Calculated properties

Hf$_{2}$O$_{2}$PbS$_{4}$Sr (Imm2) was studied in AK13 (remark: doubtful), where its harmonic mean of the directional hole effective masses equals 1.290 m_0.

MoPt$_{2}$ (Immm) (-2% [010] uniaxial strain) was studied in PET-OMAD-S (machine-learned potential), where its atomic volume equals 14.8 A^3/atom. Measurements on unstrained MoPt2 (Immm) find a volume of 15.06 Å³/atom (diffraction).

CGe$_{8}$Si (Imm2) ((001) biaxial strain, ε = -1.2%) was studied in GFN1-xTB (tight binding), where its D(E) averaged from about 0.2 eV below to about 0.2 eV above E$_{F}$ equals 0.060 states/eV per atom, its strain energy E$_{s}$ equals 2.576 meV per atom and its average in-plane normal stress (+ tensile, − compressive) equals -1.587 GPa.

Within PBEsol, SrCa3N2F2 (R-3m) is found to have a mean high-frequency relative permittivity of 4.522, a polarization-averaged long-wavelength refractive index of 2.127 and a birefringence n$_{∥}$ − n$_{⊥}$ relative to the optic axis of -0.001.